{"formula": "sperrylite (As2Pt)", "xc": "vdW-DF3-opt2", "volume [Å³/atom]": 18, "lab value": "volume 17.70 Å³/atom (diffraction)"}
{"formula": "Hg2O4S", "sg": "P2/c, monoclinic", "xc": "rVV10", "volume [Å³/atom]": 17, "lab value": "volume 16.61 Å³/atom (diffraction)"}
{"formula": "barite (BaO4S)", "xc": "vdW-DF-cx", "volume [Å³/atom]": 14, "lab value": "volume 14.45 Å³/atom (diffraction)"}
{"formula": "InNaO2", "sg": "R-3m, rhombohedral", "xc": "rev-vdW-DF2", "volume [Å³/atom]": 13}
{"formula": "MnO4V2", "sg": "Fd-3m, cubic", "xc": "vdW-DF-cx", "volume [Å³/atom]": 10, "lab value": "volume 11.04 Å³/atom (diffraction)"}
{"formula": "2H-WSe2", "sg": "P63/mmc", "xc": "RPBE", "remark": "it relaxed far from the starting structure", "volume [Å³/atom]": 28, "lab value": "volume 20.26 Å³/atom (diffraction)"}
{"formula": "B2 BrCs", "xc": "AM05", "volume [Å³/atom]": 41}
{"formula": "rock-salt SeYb", "sg": "Fm-3m, cubic", "xc": "DFT-HSE06", "volume [Å³/atom]": 26, "lab value": "volume 22.67 Å³/atom (diffraction)"}
{"formula": "Cr2MgO4", "sg": "Cmcm, orthorhombic", "xc": "r²SCAN+D3", "volume [Å³/atom]": 9, "lab value": "Cr2MgO4 (Fd-3m): volume 10.33 Å³/atom (diffraction)"}
{"formula": "LiO8V3", "sg": "P21/m, monoclinic", "xc": "optB86b-vdW", "volume [Å³/atom]": 11, "lab value": "volume 11.48 Å³/atom (diffraction)"}
{"formula": "cubic CdS", "sg": "F-43m, cubic", "xc": "PBEsol, at 300 K with vibrations, on the crystal relaxed again in that", "volume [Å³/atom]": 25, "lab value": "volume 24.81 Å³/atom (diffraction)"}
{"formula": "Cs2Sb", "sg": "Pnma", "xc": "revPBE", "remark": "it relaxed far from the starting structure", "volume [Å³/atom]": 55, "lab value": "volume 46.27 Å³/atom (diffraction)"}
{"formula": "RhSn2", "sg": "I4/mcm, tetragonal", "xc": "SCAN", "volume [Å³/atom]": 19, "lab value": "volume 19.25 Å³/atom (diffraction)"}
{"formula": "olivine-type Al2BeO4", "xc": "r²SCAN, at 300 K with vibrations", "volume [Å³/atom]": 8, "lab value": "volume 8.14 Å³/atom (diffraction)"}
{"formula": "antifluorite Li2Se", "xc": "LAK", "volume [Å³/atom]": 18, "lab value": "volume 18.05 Å³/atom (diffraction)"}
{"formula": "kesterite Cu2ZnGeS4", "sg": "I-4", "xc": "BEEF-vdW", "volume [Å³/atom]": 20}
{"formula": "Th3P4-type La3Se4", "xc": "MS2", "volume [Å³/atom]": 26, "lab value": "volume 26.45 Å³/atom (diffraction)"}
{"formula": "RbSb", "sg": "P212121, orthorhombic", "xc": "DFT-PBE", "volume [Å³/atom]": 45, "lab value": "volume 42.17 Å³/atom (diffraction)"}
{"formula": "AlB2-type MnB2", "sg": "P6/mmm", "xc": "vdW-DF3-opt2", "volume [Å³/atom]": 8, "lab value": "volume 7.93 Å³/atom (diffraction)"}
{"formula": "hexagonal InO3Y", "sg": "P63cm, hexagonal", "xc": "DFT (LDA)", "volume [Å³/atom]": 13, "lab value": "volume 13.86 Å³/atom (diffraction)"}
{"formula": "EuB6", "sg": "Pm-3m", "xc": "PBE+D3", "volume [Å³/atom]": 10, "lab value": "volume 10.51 Å³/atom (diffraction)"}
{"formula": "Cu3LiS4Ti", "sg": "P-43m, cubic", "xc": "SCAN", "volume [Å³/atom]": 18}
{"formula": "pyrophanite (MnO3Ti)", "xc": "rVV10", "volume [Å³/atom]": 11, "lab value": "volume 10.89 Å³/atom (diffraction)"}
{"formula": "Mg48Si34O85(OH)62", "sg": "Pm", "xc": "RPBE", "volume [Å³/atom]": 11}